Computed values

| Crystal | Symmetry | System | Theory | Atomic volume [A^3/atom] | expt. |
|---|---|---|---|---|---|
| Au4Nb | I4/m | [001] axis strained uniaxially by -0.8% | hybrid DFT (HSE06) | 17.3 | - |
| SrAg5 | F-43m | at 1 GPa | PET-OMat-S (machine-learned potential) | 21.1 | SrAg5 (P6/mmm) at ambient pressure: volume = 21.47 Å³/atom (diffraction) |
| 1T-hafnium diselenide | - | external pressure of 6 GPa | r²SCAN+D3(BJ) | 22.2 | - |
| ordered Sr0.5Ca0.5Se2 | C2 | - | PET-OMat-S (machine-learned potential) | 28.3 | - |